Calculated properties

| crystal | symmetry | functional | result | observed |
|---|---|---|---|---|
| CuAlSnS₄ | Imma | HSE06 | calculated minimum direct band gap 1.53 eV; calculated energy gap including spin-orbit interaction 1.46 eV | - |
| matlockite-type BaClF | P4/nmm | HSE06 | calculated minimum direct band gap 6.81 eV | - |
| barite (barium sulfate) | - | HSE06 | calculated minimum direct band gap 8.17 eV | - |
| polonium dioxide | Fm-3m | HSE06 | calculated minimum direct band gap 4.19 eV; calculated energy gap including spin-orbit interaction 1.88 eV | - |
| alpha-tin(II) sulfide | Pnma | HSE06 | calculated minimum direct band gap 1.48 eV | smallest direct gap = 1.29 eV (orthorhombic layered Pmcn, 300 K, polarised photoluminescence) |
| kesterite-type CCdTS | - | HSE06 | calculated minimum direct band gap 1.05 eV; calculated energy gap including spin-orbit interaction 1.04 eV | Cu2CdSnS4 (tetragonal, I-42m): band gap = 1.39 eV |
| HgCdTeS | R3m | HSE06 | calculated minimum direct band gap 0.31 eV; calculated energy gap including spin-orbit interaction 0.00 eV | - |
| Ga₃AlSb₄ | P-43m | HSE06 | calculated minimum direct band gap 1.02 eV; calculated energy gap including spin-orbit interaction 0.79 eV | - |